DFT results

* AcGaS₃ [#12]: r²SCAN+rVV10 calculated band gap 2.22 eV
* Rb5AuCl4 [I4/mmm]: HSE calculated band gap 3.36 eV
* CsRbSn₂Cl₆ [#15]: r²SCAN+rVV10 calculated band gap 3.26 eV
* Ag4PdF5 [I4/m]: HSE calculated band gap 0.00 eV
* low-temperature tetragonal (LTT) Nd₂NiO₄: HSE (remark: 4f levels left out) calculated band gap 3.44 eV
* MgZnO2 [Pmc21]: GW (G0W0@r²SCAN) calculated band gap 4.71 eV [measured: MgZnO2 (alloy, P63mc): band gap 4.5 eV (film)]
* SrCa7Mn6Fe2O24 [Amm2]: HSE calculated band gap 0.00 eV
* C9H6N2S [P-1]: HSE calculated band gap 2.60 eV
* C₁₇H₁₅BrO₃S [#2]: HSE calculated band gap 4.15 eV
* Na2CdUS4 [P2/m]: HSE calculated band gap 2.56 eV
* Ca₂BeSi₂O₇ [#113]: GW (G0W0@r²SCAN) calculated band gap 8.31 eV
* TlSO3Cl [R-3m]: HSE calculated band gap 5.00 eV
* Ba₂(C₃O₃N₃)(OCN) [#2]: GW (G0W0@r²SCAN) calculated band gap 6.94 eV
* ScCoRu2C [P4/mmm]: HSE calculated band gap 0.00 eV
* WMo₃Se₂S₆ [#156]: HSE calculated band gap 1.16 eV
* Ag4SnSe4 [Cmcm]: HSE calculated band gap 0.10 eV
* TbScO₃ [#62]: r²SCAN (remark: 4f levels left out) calculated band gap 5.07 eV [measured: TbScO3 (Pnma): band gap 5.61 eV (film, ellipsometry)]
* Fr2NaLaBr6 [Fm-3m]: HSE calculated band gap 5.46 eV
* Mg2PtGe [P63/mmc]: HSE calculated band gap 0.00 eV
* FeNi₃Pd₆ [#11]: r²SCAN calculated band gap 0.00 eV
* RbBeInCl₄ [#11]: HSE calculated band gap 4.70 eV
* Sr₃LaAs₃ [#198]: HSE calculated band gap 1.65 eV
* Fe₂HfSnO₆ [#1]: HSE calculated band gap 2.58 eV
* AlCrW₂O₈ [#13]: HSE calculated band gap 1.40 eV
* SrMn₃(P₂O₇)₂ [#14]: HSE calculated band gap 5.22 eV
* Li₂WF₆ [#136]: HSE calculated band gap 2.01 eV
* C₇H₆FNO [#14]: HSE calculated band gap 4.72 eV
* orthorhombic perovskite GdRhO₃: HSE calculated band gap 2.49 eV
* AcPuN₂Br [#11]: HSE calculated band gap 1.89 eV
* RbPbTmCl6 [P312]: HSE (remark: 4f levels left out) calculated band gap 5.50 eV
* CsRb₂GaBi₂ [#72]: r²SCAN+rVV10 calculated band gap 0.29 eV
* Sr2CoWO6 [P-1]: GW (G0W0@r²SCAN) calculated band gap 2.03 eV